Measurements on undoped RbCl (Fm-3m) find a band gap of 8.3 eV. According to PBE+D4, Se substituting for Cl in rubidium chloride in Cmmm (-1.2% (110) epitaxial strain, dopant fraction 1/16) has a calculated widest DOS gap near the Fermi level E_F of 3.512 eV and a calculated occupied-unoccupied gap of 0.404 eV.

According to revPBE, Al substituting for Cd (next to 2 S and 2 Te) in Cd2MgSTe2 in Imm2 (doped with 25% aluminum and biaxially strained by +2% in the (100) plane (tetragonal {100})) has a calculated widest DOS gap near the Fermi level E_F of 0.411 eV and a calculated occupied-unoccupied gap of 0.000 eV.

According to HSE06@PBE, C substituting for N (site 2 of 2) in AgNaN2O4 in Cm (x_C = 12.5%) has a calculated widest DOS gap near the Fermi level E_F of 2.335 eV, a calculated occupied-unoccupied gap of 2.335 eV, a total spin moment m_s of the cell of 1 μ_B and a highest spin magnetic moment among all atomic sites of 0.177 μ_B.

At the DFT-r2SCAN level, Ti2ZrHfO8 in Pm shows a calculated widest DOS gap near the Fermi level E_F of 3.936 eV and a calculated occupied-unoccupied gap of 3.936 eV.

According to PBE+D3, a neutral Al antisite on the As site in Al3PAs2 in Imm2 (supercell of 30 atoms) (remark: doubtful: the moment doesn't fit the electron count, so bands are partly filled on this k-mesh) has a calculated widest DOS gap near the Fermi level E_F of 0.535 eV and a calculated occupied-unoccupied gap of 0.000 eV.

Measurements on LiAsSe2 (Cc) find a band gap of 1.11 eV (powder). At the HSE06+D3(BJ)-ATM level, LiAsSe2 in C2/m shows a calculated widest DOS gap near the Fermi level E_F of 0.800 eV and a calculated occupied-unoccupied gap of 0.800 eV.

At the rev-vdW-DF2 level, Pb substituting for Sb (site 2 of 2) in GeBi2Sb2Te7 in P3m1 (1/6 substitution) shows a calculated widest DOS gap near the Fermi level E_F of 0.262 eV and a calculated occupied-unoccupied gap of 0.000 eV.

According to RPBE+D3, B substituting for Be in BeBr2 in Ibam (25% B) (remark: doubtful: the cells may differ in a second way, such as a distortion that only some of them made, so their differences needn't come from the stated change) has a calculated widest DOS gap near the Fermi level E_F of 2.434 eV and a calculated occupied-unoccupied gap of 0.589 eV.

At the PBE+D3(BJ) level, P substituting for S (site 3 of 3) in ordered SnS0.75Se1.25 in P1 (1/6 substitution) shows a calculated widest DOS gap near the Fermi level E_F of 0.284 eV and a calculated occupied-unoccupied gap of 0.000 eV.

At the LAK level, Sn substituting for As (site 2 of 3) in ordered AlP0.5As0.5 in Cm (1/18 substitution) shows a calculated widest DOS gap near the Fermi level E_F of 1.356 eV and a calculated occupied-unoccupied gap of 0.000 eV.

According to HSE06@PBE, a neutral vacancy on the Si sublattice in ordered Ge0.5Si0.5O2 in C2221 (supercell of 24 atoms) (remark: doubtful) has a calculated widest DOS gap near the Fermi level E_F of 2.830 eV.

At the PW91 level, Li3As in Fm-3m shows a calculated widest DOS gap near the Fermi level E_F of 1.208 eV and a calculated occupied-unoccupied gap of 1.208 eV.